{"compound": "NiThF6", "space_group": "R-3", "method": "r2SCAN+U", "remark": "the magnetic order is undecided", "maximum atomic magnetic moment μ_max [μ_B]": 1.74, "volume magnetization μ_0M [T]": 0.26, "FM stabilisation energy against the most favourable competing order [meV per magnetic atom]": 0.0}
{"compound": "CuO (copper monoxide)", "space_group": "P42/mmc", "lab value": "CuO (monoclinic tenorite, AF1 collinear AFM phase, C2/c): ordered moment = 0.68 μB (for Cu, neutron diffraction)", "method": "DFT-r2SCAN", "maximum atomic magnetic moment μ_max [μ_B]": 0.58, "volume magnetization μ_0M [T]": 0.00, "FM stabilisation energy against the most favourable competing order [meV per magnetic atom]": -39}
{"compound": "Y3C", "space_group": "C2/m", "method": "r2SCAN+rVV10", "maximum atomic magnetic moment μ_max [μ_B]": 0.10, "volume magnetization μ_0M [T]": 0.12, "magnitude of the spin polarisation of the Fermi-level density of states [%]": 34}
{"compound": "BaGa", "space_group": "Cmcm", "method": "DFT-r2SCAN", "remark": "the magnetic order is undecided", "maximum atomic magnetic moment μ_max [μ_B]": 0.10, "volume magnetization μ_0M [T]": 0.09, "magnitude of the spin polarisation of the Fermi-level density of states [%]": 5, "FM stabilisation energy against the most favourable competing order [meV per magnetic atom]": 3.7}
{"compound": "Ba3GeN", "space_group": "Pnma", "method": "DFT-r2SCAN", "maximum atomic magnetic moment μ_max [μ_B]": 0.35, "volume magnetization μ_0M [T]": 0.07, "magnitude of the spin polarisation of the Fermi-level density of states [%]": 85, "FM stabilisation energy against the most favourable competing order [meV per magnetic atom]": 5.4}
{"compound": "SrBeSi", "space_group": "Immm", "method": "r2SCAN+rVV10", "remark": "the magnetic order is undecided", "maximum atomic magnetic moment μ_max [μ_B]": 0.03, "volume magnetization μ_0M [T]": 0.02, "magnitude of the spin polarisation of the Fermi-level density of states [%]": 47, "FM stabilisation energy against the most favourable competing order [meV per magnetic atom]": 1.5}
{"compound": "MgTi2N2", "space_group": "P-3m1", "method": "DFT-r2SCAN", "remark": "the magnetic order is undecided", "maximum atomic magnetic moment μ_max [μ_B]": 0.22, "volume magnetization μ_0M [T]": 0.17, "magnitude of the spin polarisation of the Fermi-level density of states [%]": 17, "FM stabilisation energy against the most favourable competing order [meV per magnetic atom]": 1}
{"compound": "Cs2PbVBr6", "space_group": "Fm-3m", "method": "r2SCAN+U+rVV10", "maximum atomic magnetic moment μ_max [μ_B]": 2.58, "volume magnetization μ_0M [T]": 0.00, "FM stabilisation energy against the most favourable competing order [meV per magnetic atom]": -1.5}
{"compound": "Y2NiC2", "space_group": "I4/mmm", "method": "DFT-r2SCAN", "maximum atomic magnetic moment μ_max [μ_B]": 0.77, "volume magnetization μ_0M [T]": 0.00, "magnitude of the spin polarisation of the Fermi-level density of states [%]": 0.0, "FM stabilisation energy against the most favourable competing order [meV per magnetic atom]": -69}
{"compound": "Zr2Os", "space_group": "P-3m1", "method": "DFT-r2SCAN", "maximum atomic magnetic moment μ_max [μ_B]": 0.81, "volume magnetization μ_0M [T]": 0.20, "magnitude of the spin polarisation of the Fermi-level density of states [%]": 1, "FM stabilisation energy against the most favourable competing order [meV per magnetic atom]": 17.7}
{"compound": "LaY2PdAg2", "space_group": "P4/mmm", "method": "DFT-r2SCAN", "remark": "the magnetic order is undecided", "maximum atomic magnetic moment μ_max [μ_B]": 0.14, "volume magnetization μ_0M [T]": 0.02, "magnitude of the spin polarisation of the Fermi-level density of states [%]": 9, "FM stabilisation energy against the most favourable competing order [meV per magnetic atom]": 0.0}
{"compound": "Ni4P3S5", "space_group": "R3", "method": "DFT-r2SCAN", "maximum atomic magnetic moment μ_max [μ_B]": 0.81, "magnitude of the spin polarisation of the Fermi-level density of states [%]": 28, "FM stabilisation energy against the most favourable competing order [meV per magnetic atom]": -28}
{"compound": "SrLaN3", "space_group": "P4/mmm", "method": "DFT-r2SCAN", "maximum atomic magnetic moment μ_max [μ_B]": 0.26, "volume magnetization μ_0M [T]": 0.00, "magnitude of the spin polarisation of the Fermi-level density of states [%]": 0.0, "FM stabilisation energy against the most favourable competing order [meV per magnetic atom]": -28.2}
{"compound": "PuB6 (plutonium hexaboride)", "space_group": "Pm-3m", "method": "DFT-r2SCAN", "maximum atomic magnetic moment μ_max [μ_B]": 5.10, "volume magnetization μ_0M [T]": 0.00, "magnitude of the spin polarisation of the Fermi-level density of states [%]": 0.0, "FM stabilisation energy against the most favourable competing order [meV per magnetic atom]": -92}
{"compound": "TaSeS", "space_group": "R3m", "method": "DFT-r2SCAN", "maximum atomic magnetic moment μ_max [μ_B]": 0.33, "volume magnetization μ_0M [T]": 0.13, "magnitude of the spin polarisation of the Fermi-level density of states [%]": 51, "FM stabilisation energy against the most favourable competing order [meV per magnetic atom]": 1}
{"compound": "La2Sn", "space_group": "I4/mcm", "method": "r2SCAN+rVV10", "maximum atomic magnetic moment μ_max [μ_B]": 0.27, "volume magnetization μ_0M [T]": 0.00, "magnitude of the spin polarisation of the Fermi-level density of states [%]": 0.0, "FM stabilisation energy against the most favourable competing order [meV per magnetic atom]": -6}